Computed values

At the DFT (r2SCAN) level, Ge2LaPt [Cmcm, no. 63] shows a lanthanum 5d occupation number per atom of 2.1, a barycentre of the filled part of the La 5d band referenced to the Fermi energy of -2.65 eV, a lanthanum 4f occupation number per atom of 0.2, a barycentre of the filled part of the La 4f band referenced to the Fermi energy of -1.86 eV, a platinum 5d occupation number per atom of 8.9 and a barycentre of the filled part of the Pt 5d band referenced to the Fermi energy of -4.13 eV.
At the r2SCAN+U level, CrO3Y [C2/c, no. 15] shows a conduction-band density-of-states effective mass of 0.85 m₀, a Nc at room temperature of 2e+19 cm^-3, an E(next same-spin CB) − E(lowest CB) of 0.27 eV, a separation between the spin-up and spin-down conduction band minima of 0.06 eV, an effective mass of holes of 4.5 m₀ and a valence band DOS mass of 3.7 m₀.
At the r2SCAN+rVV10 level, tetragonal Br3CsSn shows a centre of gravity of the occupied Br 4p states with respect to the top of the valence band of -3.75 eV.
At the DFT (r2SCAN) level, OPdSc2Y [P4/mmm, no. 123] shows an ε2 at 3 eV excluding the intraband (Drude) term of 8.4 and an ε2 at 5 eV excluding the intraband (Drude) term of 7.3.
At the DFT (r2SCAN) level, AlC2Hf4Zn [P-6m2, no. 187] shows a Hf 5d partial density of states at the Fermi level per eV per Hf atom of 0.61, a Zn 3d partial density of states at the Fermi level per eV per Zn atom of 0.015, an Al 3p partial density of states at the Fermi level per eV per Al atom of 0.18 and a C 2p partial density of states at the Fermi level per eV per C atom of 0.085.
According to DFT (r2SCAN), CrCsO6Os [P312, no. 149] has a closest Os–O contact distance of 1.86 Å, a closest Cr–O contact distance of 1.92 Å and a closest Cs–O contact distance of 3.04 Å.
At the DFT (r2SCAN) level, Ge2RhSr [Cmcm, no. 63] shows a mean atomic volume of 21.1 Å^3/atom.
At the r2SCAN shifted to the HSE06 gap level, B3FO9Sr5 [Pnma, no. 62] shows a static refractive index n(0) of 1.67, an optical dielectric constant of 2.78, a RI at 589 nm of 1.68, an optical birefringence (λ → ∞) of 0.018, a birefringence value (Δn) at λ = 589 nm of 0.019 and an Abbe number Vd of 64.
At the DFT (r2SCAN) level, Cu2GeS4Sr [C2, no. 5] shows a mean atomic volume of 21.2 Å^3/atom. Measurements on Cu2GeS4Sr (P32) find a volume of 20.81 Å³/atom (diffraction).
According to DFT (r2SCAN), AlCoFe2 [P4mm, no. 99] has an optical absorption per unit volume of a small spherical particle in water between 400 and 700 nm of 12 μm²/μm³ and an optical absorption per unit volume of a small spherical particle in water between 700 and 1350 nm of 4.0 μm²/μm³.
At the r2SCAN+rVV10 level, Y6MnBr10 [P-1] shows a me* of 10.00 m₀.
At the DFT (r2SCAN) level, CrKS4Zr [Pm, no. 6] shows an elastic constant C46 of -1.0 GPa.